Computed values

| Compound | Space group | System | Theory | Remark | Result | expt. |
|---|---|---|---|---|---|---|
| Cu2HgSiTe4 | Pnma, orthorhombic | - | r2SCAN+rVV10 | - | formation energy from the elements -0.1 eV/atom | - |
| YWC2 | Pnma | (101) surface | r2SCAN | - | surface energy per unit area 1.9 J m⁻² | - |
| YAuGe | P6_3mc, hexagonal | - | r2SCAN | - | atomic volume 21 Å³ per atom | volume 20.52 Å³/atom (diffraction) |
| YbSiN2 | I-42d | - | HSE06 | - | calculated E_g (direct) 3.19 eV; calculated band gap with SOC 2.54 eV | - |
| NaLaTe2 | R-3m, rhombohedral | (0001) slab | r2SCAN+rVV10 | - | ionization potential 3.9 eV | - |
| SrLa3Cr2Ru2O12 | P1, triclinic | - | r2SCAN | - | formation energy from the elements -2.7 eV/atom | - |
| KNaY2Zr2O8 | P-42_1m, tetragonal | - | HSE06 | - | calculated VBM–CBM gap 5.1 eV | - |
| Mg3Pt | Pm-3m, cubic | (111) slab | r2SCAN | - | E_vac − E_F 4.1 eV | - |
| NbB | Pnma, orthorhombic | - | r2SCAN | - | atomic volume 11 Å³ per atom | NbB (Cmcm): volume 11.39 Å³/atom (diffraction) |
| K2MgAlGe2 | P-4m2 | - | PBEsol | - | net spin moment 0.0 μ_B/atom | - |
| Ca4PbO5 | I4, tetragonal | - | HSE06 | - | calculated E_g (direct) 3.69 eV; mass per unit volume 5.07 g/cm³ | - |
| LaTiNbO6 | P2_12_12_1, orthorhombic | - | r2SCAN | - | Wulff-shape surface energy Σγ_hkl A_hkl/ΣA_hkl 1.03 J m⁻²; fraction of the Wulff shape covered by the predominant {hkl} family 49 %; flatness of the minimum-surface-energy crystal shape 1.01; particle elongation (Gibbs–Wulff construction) 1.02; sphericity of the equilibrium crystal shape 0.88; formation energy of a 5-nanometer particle -3.280 eV/atom | - |
| Sr3CuNb2O9 | C2/m | (10-1) surface | r2SCAN+U+rVV10 | - | surface energy per unit area 1.2 J m⁻² | - |
| Ti4TaN6 | C2/m, monoclinic | - | the RPA on formation and cohesion (on r2SCAN's orbitals) | from hcp Ti | RPA formation energy -1.51 eV/atom | - |
| NaYPd6B | F-43m, cubic | - | r2SCAN | - | net spin moment 0.0 μ_B/atom | - |
| Nb2CSe2 | R-3m, rhombohedral | - | r2SCAN+rVV10 | - | sliding barrier ΔE_slide 2.86 meV/Å²; sliding energy barrier (higher value if there are two interlayer gaps) 2.86 meV/Å² | - |